Ti6O (P-31m): calculated and measured properties

Volume. Calculations give 15.16 Å³/atom with mBEEF, 15.11 Å³/atom with r²SCAN+rVV10, 15.03 Å³/atom with TPSS, 14.37 Å³/atom with DFT (LDA), 14.92 Å³/atom with HISS, 15.25 Å³/atom with r²SCAN-L, 14.81 Å³/atom with DFT-PBEsol, 15.04 Å³/atom with hybrid DFT (HSE06), 15.19 Å³/atom with MACE-MPA-0 (machine-learned potential), 14.86 Å³/atom with vdW-DF-C09, 15.82 Å³/atom with GFN1-xTB (tight binding), 15.23 Å³/atom with DFT (r2SCAN), 14.91 Å³/atom with WC and 16.01 Å³/atom with optB86b-vdW+U. In the lab it is 15.43 Å³/atom (diffraction).

Lattice constant c. Calculations give 4.726 Å with DFT (r2SCAN) and 4.691 Å with DFT-PBEsol. In the lab it is 4.74 Å (diffraction).

Lattice constant a. Calculations give 5.05 Å with DFT-PBEsol and 5.103 Å with DFT (r2SCAN). In the lab it is 5.13 Å (diffraction).